{"formula": "ordered Sc₀.₅Ga₀.₅N", "sg": "#26", "case": "with the lattice vectors of ScAlN₂", "xc": "HSE06", "calculated lowest direct bandgap [eV]": 2.750}
{"formula": "Mg2BeTe3", "sg": "Cc", "xc": "HSEsol+SOC", "calculated lowest direct bandgap [eV]": 3.133, "hole effective mass (harmonic mean over directions) [m0]": 0.368}
{"formula": "HgNaCsSe₂", "sg": "#119", "case": "with the lattice vectors of CsNaHgTe₂", "xc": "DD-RSH-CAM", "calculated lowest direct bandgap [eV]": 1.721}
{"formula": "Cu2Ga2Se3Te", "sg": "C2", "case": "+2.4% shear strain between [100] and [010]", "xc": "DD-r2SCANH+SOC", "calculated lowest direct bandgap [eV]": 1.122}
{"formula": "InCuSiS₄", "sg": "#82", "case": "with the lattice vectors of CuInSiSe₄", "xc": "HSE06", "calculated lowest direct bandgap [eV]": 2.454}
{"formula": "MgY4Se7", "sg": "Cm", "case": "+3% uniaxial strain along [010]", "xc": "HSE06", "calculated lowest direct bandgap [eV]": 1.963}
{"formula": "GaBa₂SbO₆", "sg": "#225", "xc": "MN15-L", "calculated lowest direct bandgap [eV]": 1.801}
{"formula": "Ca₄Sr₂TeSe₅", "sg": "#5", "xc": "mBEEF", "calculated lowest direct bandgap [eV]": 3.230}
{"formula": "ordered Sn₀.₂₅Si₀.₇₅", "sg": "#115", "case": "P = 0.5 GPa", "xc": "HSE12", "calculated lowest direct bandgap [eV]": 1.241}
{"formula": "CaS3", "sg": "Aea2", "case": "-2.25% biaxial strain in the (001) plane", "xc": "GAM", "calculated lowest direct bandgap [eV]": 1.529}
{"formula": "wurtzite GaP", "sg": "#186", "xc": "HSE06", "calculated lowest direct bandgap [eV]": 2.211, "experimental value": "GaP (wurtzite, P63mc): band gap = 2.13 eV (nanostructure, 4 K)"}
{"formula": "ordered AgInS₀.₅Te₁.₅", "sg": "#5", "case": "P = 1.5 GPa", "xc": "HSE06", "calculated lowest direct bandgap [eV]": 1.127}
{"formula": "Au₂MgF₈", "sg": "#12", "xc": "HSE06", "calculated lowest direct bandgap [eV]": 3.757}
{"formula": "K2Li2ZrSe4", "sg": "C2/m", "xc": "HSE06", "calculated lowest direct bandgap [eV]": 1.702}
{"formula": "Cu₂BeCl₄", "sg": "#121", "case": "P = 16 GPa", "xc": "HSE06", "calculated lowest direct bandgap [eV]": 4.598}
{"formula": "Ag₂CuC₃N₃S₃", "sg": "#8", "case": "(001) in-plane biaxial strain of +2.4%", "xc": "HSE12s", "calculated lowest direct bandgap [eV]": 3.634, "energy difference ΔE with respect to the unstrained lattice [meV per atom]": 2.358, "average in-plane stress (tensile positive) [GPa]": 0.887}